First-principles data

[r2SCAN+rVV10] KBa3SbTe2(22-1) (Cc) (remark: perhaps lowered by a distortion): surface energy = 0.58 J/m²
[DFT-r2SCAN] KMo14Se4 (P4/mmm): shear modulus = 50 GPa, Young's modulus = 127 GPa
[DFT-r2SCAN] Ni2Sn(11-20) (P63/mmc), spin-restricted: surface energy = 1.19 J/m²
[DD-RSH-CAM with spin-orbit coupling] K2Ba3Mg2H12 (R-3m): computed band gap = 3.67 eV
[DFT-r2SCAN] La5Y3O12(100) (I213) (remark: perhaps lowered by a distortion): surface energy = 1.44 J/m²
[DFT-r2SCAN] K4Ba10CuNb15O50 (P2/m): shear modulus = 49 GPa, Young's modulus = 123 GPa
[DFT-r2SCAN] LuCoSi (Pnma): shear modulus = 76 GPa, Young's modulus = 189 GPa
[DFT-r2SCAN] CuPd7S8 (P2/m): volume = 17.3 Å³ per atom
[r2SCAN+U] Sr7CrTa4V4O24 (Cmm2): volume = 12.5 Å³ per atom
[DFT-HSE06] Bi2TiO5 (Cm): computed band gap = 3.90 eV
[r2SCAN+rVV10] Ti4Nb2S9 (P-3m1): volume = 17.8 Å³ per atom
[r2SCANh] Bi4Ge6O17Se (P1): volume = 15.8 Å³ per atom
[r2SCAN+rVV10] Tl8Al4Si2Te3Se11 (P1): volume = 29.7 Å³ per atom
[DFT-r2SCAN] orthorhombic NaTaO3 (Pnma): formation energy = -2.91 eV per atom [experimental value: formation enthalpy = -1378 kJ/mol, or -2.856 eV/atom (orthorhombic perovskite, powder, 298 K, oxide melt solution calorimetry with thermochemical cycle)]
[r2SCAN+rVV10] BiNb2S4 (Pmc21): density = 5.33 g/cm³, energy above competing phases = 54 meV/atom, cohesive energy = 5.11 eV/atom, states at Fermi level = 0.45 per eV per atom
[r2SCAN+rVV10] Hg4Zn3BeSe8 (P1): shear modulus = 21 GPa, Young's modulus = 58 GPa
[DFT-r2SCAN] ScAl3N4 (Pmn21): bulk modulus = 191 GPa
[DFT-HSE06] Pb8La4V5S22 (P-1): computed band gap = 1.27 eV
[DFT-r2SCAN] Mo3Fe3GeP2 (P-62m): formation energy = -0.27 eV per atom
[the study of adsorption in BEEF-vdW (on RPBE's structures)] Ag3Sn(100) (Amm2), slab: large: spread of the adsorption energy of S over BEEF-vdW's ensemble = 0.15 eV
[DFT-HSE06] Ba2Mg(BO3)2 (R-3m): computed least direct gap = 6.74 eV
[DFT-r2SCAN] Ba2GeO4 (C2/m): volume = 17.2 Å³ per atom
[DFT-r2SCAN] silicon carbide (SiC) (P42/mnm): net magnetic moment = 0.00 μB per atom
[DFT-r2SCAN] OsRh15As8 (P-42m): density = 10.48 g/cm³, energy above competing phases = 57 meV/atom, cohesive energy = 5.14 eV/atom, states at Fermi level = 0.41 per eV per atom
[DFT-r2SCAN] Li5TiN3(010) (Imm2): ionization potential = 3.62 eV
[DFT-r2SCAN] LiCu3N (Pm-3m): formation energy = 0.13 eV per atom
[r2SCAN0] Sr3Y8GeF32 (Pm): computed band gap = 8.55 eV
[G0W0 with spin-orbit coupling] Ba3HfO5 (P4/mmm): computed band gap = 4.49 eV
[DFT-HSE06] Sr15PdTi16O48 (I4mm): volume = 12.0 Å³ per atom
[DFT-r2SCAN] C14 YRu2(10-11): work function = 3.20 eV
[DFT-r2SCAN] ilmenite-type magnesium metastannate(0001) (R-3): ionization potential = 6.21 eV
[DFT-r2SCAN] Ca4SnSe2S3(001) (P4/nmm): ionization potential = 3.95 eV